r2SCAN+rVV10 run on Hg₄MnGa₂Te₈ (space group I4̄m2) finished: magnetic moment = 0.00 μB/atom
GGA-PBEsol run on YFe₂GaC (space group Cmcm) finished: shear modulus = 62 GPa, Young's modulus = 163 GPa
r2SCAN+rVV10 run on Y₂MgSe₄ spinel finished: bulk modulus = 58 GPa
a hydrogen-like model (on r2SCAN's band mass) run on chalcopyrite silver aluminum selenide, Li interstitial (Liᵢ) (remark: a hydrogen-like estimate) finished: defect's donor level by DD-RSH-CAM, below the conduction-band bottom = 0.03 eV, defect's deepest level by DD-RSH-CAM, from the nearer band edge = 0.03 eV
r2SCAN+rVV10 run on MnTi₄S₈ (space group P3̄m1) (remark: the magnetic order is undecided) finished: magnetic moment = 0.24 μB/atom
HSE run on CuHg₂AlS₄ (space group I4̄2m) finished: volume = 22.1 Å³/atom
r²SCAN run on BaPdSi (space group P213), (401) surface finished: work function = 2.96 eV
r2SCAN+U run on Y₂VO₅ (space group C2/c) finished: energy of a vacancy of O in a face = 4.74 eV
r²SCAN run on Be₈Cd₈Si₁₆BiAs₃₁ (space group P1), (010) surface plane (remark: may be polar) finished: surface energy = 0.82 J/m2
r2SCAN+rVV10 run on Sr₄Mg₃Ga₅ (space group P6₃/mmc) finished: shear modulus = 28 GPa, Young's modulus = 68 GPa
r²SCAN run on La₃Ir₂ (space group R3̄), (101̄0) surface plane finished: surface energy = 0.85 J/m2
r2SCAN+rVV10 run on Li2TeCl6 (space group P321) finished: volume = 22.6 Å³/atom
r2SCAN+rVV10 run on Hf2Ag (space group I4/mcm), (211) surface finished: surface energy = 1.76 J/m2
r²SCAN run on PdCu4 (space group P42/m) finished: volume = 12.2 Å³/atom [observed: volume 12.44 Å³/atom (diffraction)]
HSE run on wurtzite-derived Mg₂SbN₃ finished: calculated least direct gap = 2.70 eV, calculated band gap with spin-orbit coupling = 2.70 eV
r²SCAN run on BaCu₂Se₂ (space group I4/mmm), (103) surface plane finished: surface energy = 0.36 J/m2
r2SCAN+U+rVV10 run on anatase (titanium dioxide) finished: magnetic moment = 0.00 μB/atom
r²SCAN run on CuPtSbS₂ (space group Cmc2₁) finished: magnetic moment = 0.00 μB/atom
HSE run on PbGaO(BO₃) (space group Pnma) finished: least vertical distance from the electrons' band to the next, near its edge, in HSE06, up to 5 eV = 0.25 eV
r²SCAN run on La₂Y₃Ru₂ (space group C2/c) finished: shear modulus = 25 GPa, Young's modulus = 64 GPa
r2SCAN+rVV10 run on TlBSe3 (space group Cc) finished: density = 6.25 g/cm³, energy above competing phases = -2 meV/atom, cohesive energy = 3.64 eV/atom
r²SCAN run on TbAl₄ (space group Imma), (105) surface plane finished: surface energy = 1.23 J/m2
r²SCAN run on defect chalcopyrite mercury gallium selenide (space group I4̄) finished: volume = 26.1 Å³/atom
r²SCAN run on Ti₃N (space group R3̄c), (101̄0) surface plane finished: work function = 3.18 eV
r2SCAN, against HSE06's band edges run on Cu2Al2Se3S (space group C2), Hg on Al's site finished: defect's acceptor level, above the valence-band top = 0.15 eV, defect's deepest level, from the nearer band edge = 0.15 eV
r²SCAN run on ErV2Al20 (space group Fd-3m) finished: bulk modulus = 102 GPa
r²SCAN run on Hf₂Fe₃Ir (space group P6₃/mmc), (101̄0) surface plane (remark: on (10−10), O next to Hf, H to Fe and Hf) finished: barrier to splitting adsorbed H2O in r2SCAN = 0.19 eV, energy of H2O's fragments side by side in r2SCAN = -2.59 eV, transition-state energy for splitting H2O in r2SCAN = -0.849 eV
r²SCAN run on Zr5Si4 (space group P41212) finished: magnetic moment = 0.00 μB/atom
r²SCAN run on BiInTe2 (space group R-3m) finished: shear modulus = 23 GPa, Young's modulus = 56 GPa
r²SCAN run on LaMgGa₃ (space group I4̄m2) finished: shear modulus = 38 GPa, Young's modulus = 96 GPa
GGA-PBEsol run on NaCl-type scandium monoselenide finished: surface energy of the lowest termination of the easiest face = 0.44 J/m², work function of the lowest termination of the easiest face = 3.19 eV
r²SCAN run on SrZnAsF (space group P4/nmm) finished: volume = 19.2 Å³/atom